KH4C2PO6 (P21): theory against experiment

### Volume
| source | value | notes |
|---|---|---|
| lab | 10.80 Å³/atom | 90 K, diffraction |
| lab | 10.99 Å³/atom | diffraction |
| r²SCAN | 10.94 Å³/atom | calculated |